Q: What does PBEsol give for ordered Ga0.75Al0.25P0.25Sb0.75 (R3m, #160)?
A: The formation energy is -0.1 eV per atom.

Task: estimate the OFR2 result for Ta2NbIr3Ga3 (Ama2, #40) (remark: doubtful: it includes the strain energy of another functional's geometry).
Answer: formation energy -0.6 eV per atom

Q: What does PBEsol give for Ni2Mo2Si3Ge (P4mm)?
A: The formation energy is -0.2 eV per atom.

Task: estimate the r²SCAN result for PtCu2Te6 (P-31m, #162).
Answer: formation energy -0.1 eV per atom

Task: estimate the BLYP result for CaMgTi2O6 (Pmn21, #31) (remark: doubtful: it includes the strain energy of another functional's geometry).
Answer: formation energy -3.2 eV per atom

Task: estimate the LDA result for CaCrIrGe2 (I-4m2, #119).
Answer: formation energy -0.5 eV per atom

Q: What does LDA give for SbOBr3 (C2/m, #12) (remark: doubtful: it includes the strain energy of another functional's geometry)?
A: The formation energy is -0.8 eV per atom.

Task: estimate the OFR2 result for Sc2Ni3 (Cmce, #64).
Answer: formation energy -0.5 eV per atom

Q: What does PBEsol give for Zn4Be3S6Se (R3m)?
A: The formation energy is -0.9 eV per atom.

Task: estimate the r²SCAN result for CaMg5Ga2 (Immm, #71).
Answer: formation energy -0.2 eV per atom

Q: What does r²SCAN give for Ge2MoTe4 (C2/m, #12)?
A: The formation energy is 0.1 eV per atom.

Q: What does MS-PBEl give for Rh2Pt2Ni3Al7 (P4/mmm, #123)?
A: The formation energy is -0.9 eV per atom.

Task: estimate the PBEsol result for Cd2Be3S5 (I-4m2, #119).
Answer: formation energy -0.8 eV per atom

Task: estimate the SevenNet-l3i5 (machine-learned potential) result for TiMn2Fe5 (I4/mmm).
Answer: formation energy -0.2 eV per atom

Q: What does TPSS give for trilead tetraoxide (Pbam, #55) (remark: doubtful: it includes the strain energy of another functional's geometry)?
A: The formation energy is -1.1 eV per atom.
Experimentally, Pb3O4 (P42/mbc) has a formation enthalpy of -718.6 kJ/mol (298 K, Kubaschewski thermochemical tables).

Task: estimate the optPBE-vdW result for PdV2S6 (C2/m, #12) (remark: doubtful: it includes the strain energy of another functional's geometry).
Answer: formation energy -0.7 eV per atom